First-principles data

formula	space group	case	theory	remark	result	observed
HgSe	-	(110) film, about 9 Å thick, with Te for the outermost Se	LDA+SOC	-	ionization energy 4.94 eV	-
β-NiGa	-	In_Ga center, substituted fraction x = 1/16	PET-OMAD-S (machine-learned potential)	-	energy of substitution 0.82 eV	-
Sn2CGe	P3m1, no. 156	(11-20) face, thickness t = 3.9 Å	PBEsol	-	electron affinity (EA) 4.11 eV	-
Cu2Au7Zn3	P-62m, no. 189	-	LDA	-	E_f -0.05 eV atom⁻¹	-
CsScF4	I-4m2, no. 119	(100) face, thickness t = 4.1 Å	PBE	doubtful: it includes the strain energy of another functional's geometry	surface energy 0.07 J/m2	-
WMo2	Cmcm	(001) surface, 4.4 Å film	PBEsol	-	surface energy 3.15 J/m2	-
zinc-blende GaP	-	-	PBE	-	V/N 20.8 Å³ per atom	volume = 20.24 Å³/atom (diffraction)
InGa5Se3Te2S	-	sheet	WC	doubtful	electron affinity (EA) 3.70 eV	-
Al6SbAs4P	Cm, no. 8	-	r²SCAN	-	bulk elastic modulus 74 GPa	-
SnPbSi2CGe3	Pm, no. 6	-	r²SCAN	-	theoretical band gap 0.00 eV	-
hcp Y	-	(10-10) face, thickness t = 15.6 Å	rVV10	-	work function φ 3.50 eV	Y (P63/mmc): work function = 3.07 eV (thermionic)
MnGe	P213	(001) surface, 4.6 Å film	LDA	-	surface energy 1.84 J/m2	-
alpha-quartz GeO2	-	(0001) face, thickness t = 11.2 Å	LDA	-	surface energy 1.13 J/m2	-
InCu3O2	R-3m, no. 166	Hg_In center, substituted fraction x = 1/4	PW91	doubtful: it includes the strain energy of another functional's geometry	energy of substitution 0.09 eV	-
ZrGeO4	I-4m2, no. 119	(100) face, thickness t = 3.9 Å	PBE	-	ionization energy 7.73 eV	-
ordered Mg0.75Zn0.25O	Pm-3m, no. 221	-	LDA	-	theoretical largest gap near EF 2.072 eV; theoretical energy gap between occupied and unoccupied states 2.072 eV	-
ferroelectric LiTaO3	R3c	neutral O vacancy, 40-atom cell, from the pure elements	r²SCAN+D3(BJ)	-	formation enthalpy 7.03 eV	-
Bi4Sb2STe8	C2/m	sheet, 1 layer	PBE	doubtful: it includes the strain energy of another functional's geometry	E_f -0.21 eV atom⁻¹	-
NiCu2Al3	P-3m1, no. 164	(10-10) face, thickness t = 7.1 Å	PBEsol	-	surface energy 1.53 J/m2	-
TaSnSe4	P2/m, no. 10	nanosheet, 2-layer	LDA	-	electronic DOS in a window of about ±0.2 eV centered on the Fermi energy 0.380 states/eV per atom	-
ordered PdSi0.75Ge0.25	Pm, no. 6	-	PBE	doubtful: it includes the strain energy of another functional's geometry	E_f -0.50 eV atom⁻¹	-
Ga3BP4	P-43m, no. 215	-	PBEsol	-	E_f -0.29 eV atom⁻¹	-
HfZrCl8	P2	-	LDA	-	theoretical band gap 3.47 eV	-
ordered In0.5Ga0.5Sb	P3m1, no. 156	-	PET-OMAD-S (machine-learned potential)	without LO-TO splitting	top zone-centre optical mode 197 cm^-1	-